LaCuS2 (#156), (11-20) slab, d_slab = 10.1 Å | TASK | calculated smallest direct gap: 2.396 eV
Na2CdSiSe4 (#82), (100) slab, d_slab = 6.7 Å | HSE | calculated smallest direct gap: 2.950 eV
ordered Mg0.2Hg0.4Zn0.4Se (#119), (100) slab, d_slab = 4.2 Å | HSE | calculated smallest direct gap: 2.525 eV
MgAgInSe3 (#8) | HSE | calculated smallest direct gap: 1.254 eV
YBiV2O8 (#119), (100) slab, d_slab = 3.6 Å | HSE12+SOC | calculated smallest direct gap: 4.626 eV [lab value: bulk Bi0.5Y0.5VO4 (alloy, I41/amd): band gap 2.7 eV (diffuse reflectance onset)]
SrAgBi (#186), (11-20) slab, d_slab = 7.3 Å | HSE | calculated smallest direct gap: 0.377 eV
Hf2STe3 (C2/m) | HSE12 (remark: doubtful) | calculated smallest direct gap: 0.416 eV
Ca2SnO4 (#55), (100) slab, d_slab = 11.5 Å | HSE | calculated smallest direct gap: 3.144 eV [lab value: bulk Ca2SnO4 (Pbam): band gap 5.05 eV]
ordered Sc0.25In0.25Al0.5N (#156), (11-20) slab, d_slab = 5.0 Å | DFT-LDA | calculated smallest direct gap: 0.994 eV
Pb4CdS5 (#79) | HSE | calculated smallest direct gap: 1.562 eV
BeHg2Te3 (#36) | HSE | calculated smallest direct gap: 1.186 eV
orthorhombic perovskite YInO3, (100) slab, d_slab = 11.6 Å | HISS | calculated smallest direct gap: 4.177 eV